DFT-PBEsol gives RbCl2 (I4/mmm) (on the lattice of CsCl2) a static dielectric constant of 10.1.
DFT (r2SCAN) gives wolframite-type indium vanadate ((100) plane strained biaxially by +1.5%, remaining dimensions unchanged) a static dielectric constant of 31.5.
DFT (r2SCAN) gives BeMgGe₂P₄ (I4̄) (under biaxial strain of -3.6% in the (001) plane) a static dielectric constant of 11.0.
DFT-PBEsol predicts that the cesium potassium lithium telluride CsKLi₂Te₂ (P3̄m1) has a static dielectric constant of 9.3.
DFT (r2SCAN) gives Sb₂ScAlO₆ (R3m) (shear strain of +0.75% between the [11̄00] and [0001] directions) a static dielectric constant of 13.0.
Experiment gives Bi2O3 (P21/c) a static permittivity of 18.2 (298 K, at 2 MHz). DFT-PBEsol gives α-bismuth oxide (P2₁/c) a static dielectric constant of 34.2.
DFT-PBEsol gives Lu2Tl2SSe3 (P3m1) a static dielectric constant of 23.1.
DFT (r2SCAN) gives magnesium selenate (MgSeO₄) (I4̄) (under biaxial strain of +1.5% in the (001) plane) a static dielectric constant of 3.6.
DFT-PBEsol predicts that BaCaIn2Al2Te8 (P422) (-1% biaxial strain in the (001) plane) (remark: doubtful) has a static dielectric constant of 14.0.
DFT (r2SCAN) gives Sc₃AgAs₂Se₂ (P4̄m2) a static dielectric constant of 10.3.
DFT-PBEsol predicts that the magnesium zinc oxide MgZn₇O₈ (P3m1) (under biaxial strain of +3% in the (0001) plane) (remark: doubtful) has a static dielectric constant of 10.2.
DFT-PBEsol gives SrLaPSe (R3m) (remark: doubtful) a static dielectric constant of 20.2.
DFT (r2SCAN) gives CaCu₂SiS₃Se (Cm) a static dielectric constant of 10.5.
DFT-PBEsol predicts that Na2YSbTe4 (P2/m) (remark: doubtful) has a static dielectric constant of 28.1.
DFT-PBEsol predicts that CsMgAgS2 (Cmme) has a static dielectric constant of 9.9.
DFT-PBEsol predicts that HgZn4TeS4 (P1) (remark: doubtful) has a static dielectric constant of 11.6.
DFT (r2SCAN) gives Al₂TeSSe (Cc) (fixed Ga₂TeSSe cell) a static dielectric constant of 7.2.
DFT-PBEsol predicts that the rubidium sodium lithium selenide RbNaLi₂Se₂ (P4mm) has a static dielectric constant of 8.8.
DFT-PBEsol gives In₂AgLiSeS₃ (P1) (remark: doubtful) a static dielectric constant of 9.7.
Measurements on GeO2 (P42/mnm) find a static permittivity of 14.5 (single crystal, in the basal plane, infrared reflectance). r2SCAN+D3(BJ)-ATM gives rutile germanium dioxide (P4₂/mnm) a static dielectric constant of 12.8.
DFT-PBEsol gives LuCsSTe (R3m) a static dielectric constant of 14.1.
DFT (r2SCAN) gives the rubidium magnesium gold selenide RbMgAuSe₂ (Cmme) a static dielectric constant of 10.5.
DFT (r2SCAN) predicts that chalcopyrite magnesium germanium phosphide has a static dielectric constant of 10.6.
DFT-PBEsol gives the rubidium indium oxide RbInO₂ (R3m) a static dielectric constant of 10.8.